Computed values

1. Ac2NbO4N in Pnma: r2SCAN electronic contribution to the dielectric constant from r2SCAN 4.93
2. LaAgO2 in P2_1/c: r²SCAN, averaged at 300 K direction-averaged hole mass 1.17 m_0
3. Ti2AlC MAX phase in P6_3/mmc, wavelength: 800, thickness: 10: PBEsol, from the optical spectrum Drude plasma frequency 3.82 eV
4. PaPtIn in P-62m: r2SCAN largest local moment 0.85 Bohr magnetons, μ_0M_s 0.18 T, magnitude of the spin polarization at the Fermi level 53 %
5. Na2MoO3(TeO3) in R3: r2SCAN D_calc 4.41 g/cc, E_coh 4.54 eV/atom
6. Cd2SbI in P41212: r²SCAN+rVV10, averaged at 300 K direction-averaged hole mass 0.78 m_0
7. TiGeO3 in R-3: rev-vdW-DF2 magnetic moment 0.00 μB per atom
8. CsBi2CuS4 in Cmcm: r2SCAN volume per atom 26.2 A^3/atom [experiment: CsBi2CuS4 (Cmc21): volume 26.35 Å³/atom (diffraction)]
9. RbBi2F7 in Cmmm: r2SCAN theoretical band-gap energy 4.28 eV
10. cinnabar-type mercury selenide: r²SCAN+rVV10 maximum eigenvalue of the hole effective-mass tensor 3.41 m_0, energy separation between the highest and second-highest valence bands at the VBM k-point 0.16 eV, minimum CB to CB+1 separation ΔE_min around the CBM 1.92 eV, minimum splitting between the top two valence bands near the VBM 0.00 eV, abs(Ec↑ − Ec↓) 0.00 eV, splitting between the spin-up and spin-down valence band maxima 0.00 eV [experiment: HgSe (zinc blende, F-43m): hole mass 0.78 m_e]
11. Pt3Sn2Te2 in P-3m1: r²SCAN+rVV10 magnetic moment 0.00 μB per atom
12. Ti3Re2Ni in P-3m1: r2SCAN E_f -0.45 eV/atom
13. sulvanite-type copper vanadium telluride in P-43m, temperature: 300, carriers: electrons, doping: 19: r2SCAN electron drift mobility along the second-best axis at T = 300 K from AMSET 20 cm²/(V s), POP share of the total electron scattering rate at 300 K (pure crystal) 83 %, intrinsic electron–polar-phonon scattering rate at 300 K 29.5 per ps, electron mobility at n = 10¹⁹ cm⁻³ and 300 K (AMSET) 11 cm²/(V s), electrical conductivity at an electron concentration of 10¹⁹ cm⁻³ and 300 K (AMSET) 18 S/cm, maximum figure of merit zT under electron doping at 300 K using an assumed lattice thermal conductivity 0.70
14. ThZnAsN in P4/nmm: HSE06 theoretical minimum direct band gap 1.10 eV, D_calc 8.47 g/cc
15. ZrIr3B in Pm-3m: r2SCAN root mean square Fermi velocity 2.91 10⁵ m/s
16. IrIBr2 in C2/m: r²SCAN+rVV10 maximum eigenvalue of the hole effective-mass tensor 1.97 m_0, energy separation between the highest and second-highest valence bands at the VBM k-point 0.80 eV, minimum CB to CB+1 separation ΔE_min around the CBM 0.01 eV, minimum splitting between the top two valence bands near the VBM 0.53 eV, average in-plane mh* 1.04 m_0
17. brannerite-type thorium titanate: HSE06 theoretical band-gap energy 4.69 eV
18. SrAgAs in P63/mmc: r²SCAN+rVV10 magnetic moment 0.00 μB per atom
19. Mo2CuAl5 in P-4m2: r2SCAN D_calc 5.63 g/cc, E_compound − E_competing phases -18 meV per atom, E_coh 4.50 eV/atom, DOS(EF) 0.05 per eV per atom
20. Ba2SmTaO6 (barium samarium tantalate) in C2/m: DD-r²SCANH (remark: 4f levels left out) offset of the lowest direct gap above the band gap computed with DD-r²SCANH 0.07 eV
21. CuBe2BS4 in I-4, temperature: 300, bands: hse06, carriers: holes, doping: 19: r²SCAN's bands fitted to HSE06's (with spin-orbit coupling) energy gap Eg of the band structure used, at the HSE06+SOC level 3.04 eV
22. Li3Au in Fm-3m: r²SCAN+rVV10 volume per atom 15.1 A^3/atom [experiment: volume 15.64 Å³/atom (diffraction)]
23. Hf3Se2Br6 in P2/m: r2SCAN majority-minus-minority spin polarisation of the current 0.0 %, lowest intraband plasma frequency over all polarization directions 0.27 eV, largest r2SCAN plasma frequency ωp over all directions 3.73 eV, ρ0λ 47.8 10⁻¹⁶ Ω m², best-axis ρλ product 17.2 10⁻¹⁶ Ω m², resistivity × electron MFP, worst axis 927.1 10⁻¹⁶ Ω m²
24. HgSn7 in P6/mmm: r2SCAN E_f 0.14 eV/atom
25. CaCd2As2 in P-3m1: r²SCAN+rVV10 volume per atom 23.8 A^3/atom [experiment: volume 23.99 Å³/atom (diffraction)]
26. Ag2TiOF4 in Pnma: r²SCAN+rVV10 E_f -2.40 eV/atom
27. Li2ZnI4 (lithium zinc iodide) in I-42m: r²SCAN+rVV10 volume per atom 34.2 A^3/atom [experiment: Li2ZnI4 (Pnma): volume 31.79 Å³/atom (diffraction)]
28. I-copper tungsten selenide: HSE06+D3 theoretical minimum direct band gap 2.10 eV, D_calc 6.68 g/cc, E_compound − E_competing phases 91 meV per atom
29. HfAlB4 in P6/mmm: r2SCAN total solar absorptance of a smooth, flat surface 48 %, −Re(ε)/Im(ε) at a wavelength of 633 nm 0.00, R(633 nm) 46 %, reflectance difference between polarizations at 633 nm 12 points, middle principal plasma frequency normalised by the highest 0.97
30. Ba3Ge2C6H3 in R3m: r2SCAN magnetic moment 0.00 μB per atom
31. cristobalite-like boron phosphate: r2SCAN E_f -2.48 eV/atom
32. SrMgSb2 in P4/nmm: r²SCAN, for the best-conducting or the mean polarisation threshold energy for interband transitions to give ε″ = 1 (most conductive or averaged polarisation) 0.45 eV, lowest plasmon energy for the most conductive or the average polarisation 1.84 eV